Ni₃Sn [#194] (uniaxial strain ε = +1.2% along [11̄00]) was studied in PBEsol, where its calculated band gap equals 0.00 eV. Experiment gives unstrained Ni3Sn (P63/mmc) a band gap of 0 eV (metallic, no gap). Within vdW-DF-cx, Mg₄Pt₂GaSi [#187] is found to have a calculated band gap of 0.00 eV. TiZrMo₄ [#216] was studied in MS2, where its calculated band gap equals 0.00 eV. zinc oxide (biaxial ε∥ = +1.6%, (112̄0) plane) was studied in DD-r²SCANH, where its calculated band gap equals 2.60 eV. As measured, unstrained ZnO (adamantine, P63mc) has a band gap of 3.3 eV (300 K). Within HSE06, MgHf2Au3 [P4/mmm] (at 7.5 GPa) is found to have a calculated band gap of 0.00 eV. Within evGW0@PBEsol, zinc aluminum telluride [#111] is found to have a calculated band gap of 2.38 eV. Within PBE0, Mg₂CdZnTe₄ [#115] (under an applied pressure of 3 GPa) is found to have a calculated band gap of 3.31 eV. Ti₅Te [#65] (under an applied pressure of 4 GPa) was studied in LDA, where its calculated band gap equals 0.00 eV. Within r²SCAN+rVV10, La₂IrGaSb [#123] (in the unit cell of La₂CoGaSb) is found to have a calculated band gap of 0.00 eV. SrCaF₄ [#141] was studied in HSE06, where its calculated band gap equals 9.10 eV. BaCaLi₂P₂ [#164] was studied in HSE06, where its calculated band gap equals 1.39 eV. Na₃AuSe₂ [#167] (in the unit cell of Na₃AuS₂) was studied in HSE06, where its calculated band gap equals 3.18 eV. Within PBEsol, SrYPt₂Zn [#22] is found to have a calculated band gap of 0.00 eV. Within LDA, NbAu [#51] (in the unit cell of NbPt) is found to have a calculated band gap of 0.00 eV. Within HSE06, NiCu3Ag2 [P-3m1] (+2% uniaxial strain along [0001], other dimensions held) is found to have a calculated band gap of 0.00 eV. Within WC, zinc-blende beryllium sulfide [#216] (biaxial ε∥ = -0.5%, (111) plane) is found to have a calculated band gap of 2.89 eV. Measurements on unstrained BeS (F-43m) find a band gap of 5.5 eV.